Simulation summary

Ti3Fe2Zn [P4/mmm] was studied in DFT (PBEsol), where its bulk modulus B0 equals 174 GPa.

Within HSE06 hybrid DFT, LiGaSi [P63/mmc] is found to have a density of 3.092 g/cm3, an average nearest-neighbour interatomic distance of 2.588 Å, a cell length a of 4.073 Å, a cell parameter along the c axis of 7.833 Å and a Li-site bond length averaged over the 12 nearest neighbours of 3.060 Å.

ScRh2NiB [No. 123] ((110) biaxial strain, ε = +3%) was studied in TM, where its density of states within about 0.2 eV of the Fermi energy equals 0.070 states/eV per atom and its mean in-plane stress (negative in compression) equals 9.796 GPa.

beta-Sn [I41/amd] (+1.6% biaxial strain in the (100) plane) was studied in DFT-LDA, where its lowest ω_opt(Γ) (< 0 if imaginary) equals 47.28 cm-1.

NaIn3P2Se2 [P-4m2] was studied in HSE06 hybrid DFT (remark: without LO-TO splitting), where its highest Γ-point phonon frequency equals 332 cm-1.

Within HSE06 hybrid DFT, AgCuAl [No. 69] is found to have a lowest ω_opt(Γ) (< 0 if imaginary) of 43.73 cm-1.

Li2BaSe2 [No. 164] (with the lattice vectors of Li2BaS2) was studied in DFT (PBEsol) (remark: without LO-TO splitting), where its highest Γ-point phonon frequency equals 419 cm-1.

YScAg4 [No. 12] was studied in WC, where its density of states within about 0.2 eV of the Fermi energy equals 0.406 states/eV per atom.

Within HSE06 hybrid DFT, B3P2Sb [No. 44] (under uniaxial strain of +1.2% in the [100] direction) is found to have a computed Eg of 1.22 eV.

Within HSE06 hybrid DFT, CuAu-ordered CuInTe2 [P-4m2] (remark: doubtful: the k-points may have missed a band edge, or a crossing of bands) is found to have a computed Eg of 0.83 eV. Experiment gives CuInTe2 (I-42d) a band gap of 1.06 eV.

Within LAK, Ba2MgS2I2 [No. 139] is found to have a V/N of 33.0 Å³/atom.

orthorhombic NiGe [Pnma] (+1.6% biaxial strain in the (010) plane, other dimensions held) was studied in MACE-MPA-0 (machine-learned potential), where its lowest ω_opt(Γ) (< 0 if imaginary) equals 93.44 cm-1.

Within r2SCAN+D4, CdMg2S2Se [No. 44] is found to have a total (electronic + ionic) dielectric constant of 7.2.

Within DFT (PBEsol), ordered Sn0.5Si0.125Ge0.375 [No. 160] is found to have an E_f of 0.10 eV atom⁻¹.

ScPdPtZn [No. 216] was studied in MS1, where its V/N equals 15.7 Å³/atom.

Sc3ZnGa2 [No. 123] was studied in r2SCAN meta-GGA (remark: without LO-TO splitting), where its highest Γ-point phonon frequency equals 233 cm-1.